Computed values

trigonal ordered Ge0.25Si0.75O2 in P3221, No. 154
functional: r²SCAN
static k value: 4.8

Y4MgCr3O12 in P-1
functional: PBEsol+U
static k value: 21.1

monoclinic Ba3FeNb2O9 in C2/m, No. 12
functional: r²SCAN+U and HSE06
static k value: 42.6

orthorhombic Cs2CoO3 in Cmce, No. 64
functional: r²SCAN+U and HSE06
static k value: 9.2

monoclinic AgGeF5 in C2/c, No. 15
functional: r²SCAN
static k value: 5.8

orthorhombic CaCuO2 in Cmmm, No. 65
functional: PBEsol+U
static k value: 17.6

ZnMnCr4S8 in F-43m
functional: r²SCAN and HSE06
static k value: 10.2

monoclinic BaSc2F8 in C2/m, No. 12
functional: r²SCAN
static k value: 12.0

monoclinic Ca2GaSbO6 in P21/c, No. 14
functional: r²SCAN
static k value: 15.9

K2InP2S7 in C2/m
functional: r²SCAN and r²SCAN+rVV10
static k value: 7.9

rock-salt scandium nitride
functional: r²SCAN
static k value: 49.9
experiment: ScN (Fm-3m): static permittivity 29.5 (film, spectroscopic ellipsometry)

orthorhombic Y3RuO7 in C2221, No. 20
functional: r²SCAN and HSE06
static k value: 26.2

monoclinic YCuS2 in P2/m, No. 10
functional: r²SCAN
static k value: 14.0

C6H12Cl2GeSe2 in Cmc21
functional: r²SCAN and r²SCAN+rVV10
static k value: 6.0

tetragonal Zr2RuPdBi2 in I-42d, No. 122
functional: r²SCAN
static k value: 27.4

Ba2MnTiO6 in R-3m
functional: r²SCAN+U and HSE06
static k value: 33.1
experiment: BaMn0.5Ti0.5O3 (alloy, R-3m): static permittivity 45 (ceramic, at 5.75 GHz)